Computed values

We ran PBEsol on Fe6TlSn [P4/mmm] (no spin) and found that its density of states within about 0.2 eV of the Fermi energy is 2.270 states/eV per atom and its energy relative to the ferromagnetically initialized state is 347.8 meV per Fe atom.

We ran HSE06 on cubic Ni₄AgSe₈ [F4̄3m] (under uniaxial strain of +1.6% in the [111] direction) and found that its calculated bandgap energy is 0.00 eV.

When MnGe4 [Fmmm] is calculated with PBEsol, the V/N is 16.7 Å³ per atom.

When orthorhombic KBaI₂Br [Pmmm] (P = 1.5 GPa, initial space group P21/m) is calculated with r2SCAN, the V/N is 39.6 Å³ per atom.

When YRu2Cd3 [P6/mmm] (at 5 GPa) is calculated with HISS, the V/N is 19.0 Å³ per atom.

We ran GW (G0W0 from r2SCAN) on monoclinic In₂Al₃N₅ [C2/m] ((001) biaxial strain, ε_∥ = +2%, ε_⊥ = 0) and found that its calculated lowest direct band-gap energy E_dir is 3.079 eV.

We ran OFR2 on orthorhombic TiMoGe [Pnma] (under an applied pressure of 7.5 GPa) and found that its density of states within about 0.4 eV of the Fermi energy is 0.508 states/eV per atom.

We ran r2SCAN on rhombohedral Rh₂Pt₃Cu₂ [R3m] (under an applied pressure of 4 GPa) and found that its V/N is 13.7 Å³ per atom.

When cubic Ta₁₂CoRh₃ [Fm3̄] is calculated with r2SCAN, the volumetric mass density is 15.68 g/cc, the mean NN distance is 2.632 Å, the a is 10.24 Å and the average distance from the Co site to its 12 nearest neighbors is 2.840 Å.

We ran HSE06 on tetragonal W₅TiNi₂ [P4̄m2] and found that its calculated bandgap energy is 0.00 eV.

When tetragonal Ir₃Si [I4/mcm] ((001) plane strained biaxially by +4.5%) is calculated with r2SCAN, the strain perpendicular to the (001) plane is -4.139 %.

We ran PBEsol on orthorhombic KBa₂BiO₅ [Immm] and found that its calculated lowest direct band-gap energy E_dir is 1.578 eV.

We ran r2SCAN on cubic Mo₃Rh [Pm3̄n] and found that its V/N is 15.3 Å³ per atom.

We ran PET-OMAD-S (machine-learned potential) on orthorhombic Al₃N₂P [Cmc2₁] and found that its Hill-averaged shear modulus G_H is 90.72 GPa, its Young's modulus E in the Hill approximation is 226.1 GPa, its Hill-averaged Poisson ratio is 0.246, its Vickers hardness (empirical model) is 13.70 GPa, its isotropic aggregate V_P is 9.509 km/s and its transverse elastic wave velocity in the polycrystal is 5.519 km/s.

When tetragonal Ir₃Pd₅ [P4/mmm] is calculated with r2SCAN, the density of states within about 0.2 eV of the Fermi energy is 1.510 states/eV per atom.

We ran r2SCAN on Ta2B [I4/mcm] (+3% biaxial strain in the (001) plane) and found that its strain perpendicular to the (001) plane is -1.897 %.

We ran r2SCAN on tetragonal Na₅CuO₂Te [P4/mmm] and found that its formation enthalpy is -1.25 eV per atom.

When tetragonal Mo₂Co₅NiAl₄ [I4/mmm] is calculated with PBEsol, the formation enthalpy is -0.41 eV per atom.

When tetragonal PbMgPF [P4/nmm] is calculated with rev-vdW-DF2, the calculated bandgap energy is 0.74 eV.

When monoclinic phosphorus [P2/m] is calculated with r2SCAN+D3(BJ), the Hill-averaged shear modulus G_H is 24.60 GPa, the Young's modulus E in the Hill approximation is 59.58 GPa and the Hill-averaged Poisson ratio is 0.211. Experiment gives P (white, I-43m) a shear modulus of 1.77 GPa, a Young's modulus of 4.61 GPa and a Poisson's ratio of 0.335.

When monoclinic YGa₄ [P2₁/m] is calculated with PET-OMat-S (machine-learned potential) (remark: without LO-TO splitting), the highest Γ-point phonon frequency is 268 1/cm.

We ran PET-OMat-S (machine-learned potential) on Cu2NiSn [R3m] and found that its formation enthalpy is -0.01 eV per atom. As measured, Cu2NiSn (alloy, Fm-3m) has a formation enthalpy of -56.39 kJ/mol (298 K, tin solution drop calorimetry).

When triclinic C₁₂H₁₈P₂O₅ [P1] (under an applied pressure of 1.5 GPa) is calculated with HSE06+D3(BJ), the calculated bandgap energy is 2.03 eV.

When monoclinic Mo₃S₂Se₄ [Cm] ((001) plane strained biaxially by +0.75%) is calculated with PET-OMat-S+D3(BJ) (machine-learned potential), the V/N is 19.1 Å³ per atom.

We ran LDA on a sheet of MgCl2 and found that its E_vac − E_VBM is 8.33 eV.

We ran PBEsol on orthorhombic Nb₂MoIr₃Co₆ [Pmmm] ((001) plane strained biaxially by +2.4%) and found that its distance from Nb to its farthest first-shell neighbor is 2.691 Å and its strain perpendicular to the (001) plane is -2.183 %.

When Ti3InN [Pm-3m] (+2% biaxial strain in the (001) plane) is calculated with PBEsol+DMFT, the calculated bandgap energy is 0.00 eV.

When tetragonal ZnRuPd₆ [P4/mmm] is calculated with MACE-MPA-0 (machine-learned potential), the V/N is 15.0 Å³ per atom.

When PtNi5Al6 [Cmmm] is calculated with r2SCAN, the formation enthalpy is -0.75 eV per atom.

When rhombohedral BaGa₂GeO₆ [R3] (R3 ordered phase, 33% dissimilar pairs) is calculated with HSE06, the energy measured from that of the R3̄ ordering with an unlike-pair fraction of 67% is 82.89 meV per atom.

When rhombohedral FrCrF₆ [R3̄m] (alternating spin-up and spin-down (101̄0) planes) is calculated with r2SCAN, the V/N is 18.0 Å³ per atom.

When Zr3Ir2PdZnIn2 [Amm2] is calculated with MACE-MPA-0 (machine-learned potential), the bulk modulus K is 123 GPa.